Calculations on orthorhombic BaI2 in Pnma with PBE0 yield a calculated band gap of 5.17 eV.

With LAK, we obtain for CrLi4MoO8 in Amm2 (-2.4% uniaxial deformation along [010]) a calculated band gap of 2.95 eV.

Calculations on Si5Sn in P31m with r²SCAN yield a calculated band gap of 0.42 eV.

Experimentally, O2Zr (P21/c) has a band gap of 5.3 eV. With GW (G₀W₀@PBEsol), we obtain for ferroelectric orthorhombic O2Zr a calculated band gap of 5.37 eV.

Calculations on NbSi2V in R-3m with r²SCAN yield a calculated band gap of 0.00 eV.

With PBE0@PBE, we obtain for Al2InN3 in Cc ((010) in-plane biaxial strain of -1.5%) a calculated band gap of 3.96 eV.

As measured, unstrained SiTi (Pnma) has a band gap of 0 eV (metallic, no gap). Calculations on SiTi in Cmmm ((001) in-plane biaxial strain of +1%) with WC yield a calculated band gap of 0.00 eV.

With PBEsol, we obtain for O4SiSn in Cmmm ((001) in-plane biaxial strain of +2.4%) a calculated band gap of 1.80 eV.

Calculations on C2HfSi in P3m1 (ordered P3m1 structure with 12% unlike-atom pairs) with PBEsol yield a calculated band gap of 0.65 eV.

With PBE, we obtain for Ag2ZnO2 in P21/c (+2% biaxial strain in the (100) plane) a calculated band gap of 0.00 eV.

As measured, As3Ga4P (alloy, F-43m) has a band gap of 1.72 eV (film, photoluminescence). Calculations on As3Ga4P in R3m (-1.5% uniaxial deformation along [0001]) with PW91 yield a calculated band gap of 0.54 eV.

With r2SCAN0, we obtain for Mg2O3Zn in C2/m a calculated band gap of 5.85 eV.

Calculations on Ge2PdPt5Si in Amm2 ((001) in-plane biaxial strain of +0.8%) with PBEsol yield a calculated band gap of 0.00 eV.

When unstrained TlBr (CsCl type, Pm-3m) is measured, the band gap is 2.68 eV (indirect). With GW (G₀W₀@LDA), we obtain for rock-salt TlBr in Fm-3m (+2.4% uniaxial strain along [001], other dimensions held) a calculated band gap of 3.25 eV.

With rev-vdW-DF2, we obtain for As4GaIn2Sb in I-4 (at the lattice parameters of In2GaAlAs4) a calculated band gap of 0.00 eV.

With LDA, we obtain for In4S3Te3 in C2/m a calculated band gap of 0.00 eV.

In experiments on BaO3Ti (P4mm), the band gap is 3.25 eV. With TPSS, we obtain for BaO3Ti in Amm2 a calculated band gap of 2.56 eV.

In the lab, Ga0.5In0.5As (alloy, F-43m) shows a band gap of 0.72 eV (polycrystal, 300 K, direct, n = 5e16 to 2.5e18 cm-3, photoconductivity). With PBE0, we obtain for CuPt-type As2GaIn ((0001) in-plane biaxial strain of +3.6%) (remark: doubtful: the run may have ended in a false, metastable or unconverged electronic or spin state) a calculated band gap of 0.93 eV.

When BeS (F-43m) is measured, the band gap is 5.5 eV. With GW (G₀W₀@LDA), we obtain for B3 BeS a calculated band gap of 4.59 eV.

As measured, unstrained CuAlTe2 (chalcopyrite, I-42d) has a band gap of 2.06 eV (300 K). Calculations on CuAlTe2 in I-42d (+2.4% uniaxial strain along [110]) with HSE06 yield a calculated band gap of 1.87 eV.

With LDA, we obtain for CsCl-type InRh a calculated band gap of 0.00 eV.

Experiment gives unstrained CuNbO3 (C2/m) a band gap of 2.0 eV. With PBE, we obtain for CuNbO3 in R-3c (-3% uniaxial deformation along [11-20]) a calculated band gap of 0.20 eV.

With PBEsol, we obtain for Li2HgGeO4 in C2221 a calculated band gap of 1.51 eV.

Calculations on Cl2KLiO8 in R-3m (at 5 gigapascals) with PBE+D3(BJ) yield a calculated band gap of 6.10 eV.

With r²SCAN, we obtain for BiSb in P21/m (-3% uniaxial strain along [001]) a calculated band gap of 0.00 eV.

In the lab, unstrained WS2 (P63/mmc) shows a band gap of 1.4 eV (bulk, indirect). With HSE06, we obtain for WS2 in P63/mmc (-1.5% biaxial strain in the (0001) plane) a calculated band gap of 1.44 eV.

With PBE0@PBE, we obtain for Mg2HgZnS4 in Cm a calculated band gap of 3.37 eV.

With HSE06@PBE, we obtain for a 2D sheet of InS6Sb3 a calculated band gap of 1.35 eV.

Calculations on orthorhombic BaO3Pb with PBEsol yield a calculated band gap of 0.17 eV.

Calculations on Ca2TiMoO6 in P4/mmm with HSE03 yield a calculated band gap of 0.00 eV.

Calculations on SnGeCO in R3m (on the lattice of PbGeCO) with LAK yield a calculated band gap of 0.43 eV.

In the lab, Se2W (P63/mmc) shows a band gap of 1.3 eV (2H, time-resolved ARPES). With PBEsol, we obtain for 2H-Se2W in P63/mmc a calculated band gap of 0.83 eV.